formula, symmetry, system, method, remark, theoretical band-gap energy [eV], measured
Cu-Rh-Ni-Al compound CuRhNi2Al2, "Amm2, orthorhombic", -, DFT (PBEsol), -, 0.0, -
D03-ordered triiron aluminide, -, (111) plane strained biaxially by +1%, HSE06 hybrid DFT, -, 0.0, "unstrained Fe3Al (Fm-3m): band gap = 0 eV (metallic, no gap)"
chromium ruthenium phosphide CrRuP, "Pnma, orthorhombic", (001) plane strained biaxially by +0.8%, HSE06 hybrid DFT, -, 0.3, -
Fe-Ir-Cu compound FeIr6Cu, "P4/mmm, tetragonal", -1.2% strain applied along the [110] axis, HSE06 hybrid DFT, -, 0.0, -
C9Fe3O9Te2, "P-1, triclinic", 1 GPa, HSE06 hybrid DFT, -, 2.5, -
MnPt5Sb, P4/mmm, -, HSE06 hybrid DFT, -, 0.0, -
La-Ru-Au-Ga compound LaRuAuGa2, "P4/nmm, tetragonal", -, HSEsol, -, 0.0, -
MnBAsO, "Pmc21, orthorhombic", 12 GPa, DFT (PBEsol), -, 0.0, -
Co5Ir, P4/mmm, "-1.5% biaxial strain in the (001) plane, other dimensions held", DFT (PBEsol), -, 0.0, -
AuGeSb, "P213, cubic", at the lattice parameters of AuSnSb, HSE06 hybrid DFT, -, 0.0, -
sodium copper zirconium selenide NaCuZrSe3, "Cmcm, orthorhombic", -, HSE06 hybrid DFT, -, 1.0, "NaCuZrSe3 (Pnma): band gap = 1.0 eV (powder, diffuse reflectance)"
ordered Si0.5Ge0.5O2, "I-4, tetragonal", +5.4% shear deformation between [100] and [001], HSEsol, -, 6.7, -
Nb3Si5C8, "P3m1, trigonal", 9 GPa, HSE06 hybrid DFT, -, 0.0, -
Ta2GaC MAX phase, -, -, SG4, -, 0.0, -
cesium osmium sulfide Cs3OsS4, "I4/mmm, tetragonal", -, HSE06 hybrid DFT, doubtful, 0.4, -
AgNCO, "P21/m, monoclinic", 4.5 GPa, TPSSh, -, 4.0, -
calcium silver germanide CaAg6Ge2, "P4/mmm, tetragonal", -, HSE06 hybrid DFT, -, 0.0, -
N2S3O, "Cc, monoclinic", -, HSE06+D3(BJ), -, 3.1, -
Pd-Cu-Sn compound Pd9CuSn2, "P4/mmm, tetragonal", -2% strain applied along the [110] axis, DFT (PBEsol), -, 0.0, -
calcium gold silicide CaAu5Si2, "Immm, orthorhombic", -, rMS-RPBEl, -, 0.0, -
C3H9In, "P42/n, tetragonal", 1.5 GPa, DD-r2SCANH+SOC, -, 6.2, -
Pd2NiSn, P4/nmm, -, HSE12, -, 0.0, -
monoclinic AgCNS, -, -, r2SCAN meta-GGA, -, 2.7, "AgCNS (C2/c): band gap = 3.4 eV (powder, nanostructure, diffuse reflectance)"
Fe-Pt-Co-Ni compound Fe4Pt6CoNi, "P4/mmm, tetragonal", 8 GPa, HSE06 hybrid DFT, -, 0.0, -